1. PtIr2Ni3Ta2 [Amm2, No. 38]: r2SCAN meta-GGA volume per atom 14 Å³ per atom
2. yttrium borate [Pnma, No. 62]: r2SCAN meta-GGA volume per atom 12 Å³ per atom [observed: YBO3 (Cmcm): volume 10.89 Å³/atom (diffraction)]
3. angelellite (Fe4O3(AsO4)2) [P-1]: r2SCAN+U volume per atom 11 Å³ per atom [observed: volume 11.08 Å³/atom (diffraction)]
4. FeVO3(OH) [Cc]: r2SCAN+U volume per atom 9 Å³ per atom
5. HgS2O7 [P21/c, No. 14]: r2SCAN meta-GGA volume per atom 14 Å³ per atom
6. Cr3TeBr7 [P3m1, No. 156]: r2SCAN meta-GGA volume per atom 28 Å³ per atom
7. Li2MgPd [Fm-3m]: DFT (PBE) volume per atom 16 Å³ per atom
8. MoNi3B4 [P63/m]: DFT (PBE) volume per atom 9 Å³ per atom
9. BiPbNaCl6 [P-6, No. 174]: r2SCAN+rVV10 volume per atom 23 Å³ per atom
10. BiPbZnY2 [P63/mmc, No. 194]: r2SCAN meta-GGA volume per atom 27 Å³ per atom
11. ferric oxide [I41/amd, No. 141]: r2SCAN+U volume per atom 11 Å³ per atom [observed: Fe2O3 (R-3c): volume 10.06 Å³/atom (diffraction)]
12. Pd2NaK3Te4 [Pmm2, No. 25]: r2SCAN meta-GGA volume per atom 32 Å³ per atom
13. Ni2HgCs2S4 [Fmmm, No. 69]: r2SCAN meta-GGA volume per atom 27 Å³ per atom
14. tungsten triiodide [P63/mcm, No. 193]: r2SCAN+U volume per atom 41 Å³ per atom
15. niobium dioxide [P42/mnm, No. 136]: r2SCAN meta-GGA volume per atom 12 Å³ per atom [observed: NbO2 (I41/a): volume 11.72 Å³/atom (diffraction)]
16. Ga2Eu [I41/amd, No. 141]: DFT (PBE) volume per atom 24 Å³ per atom [observed: Ga2Eu (Imma): volume 22.55 Å³/atom (293 K, diffraction)]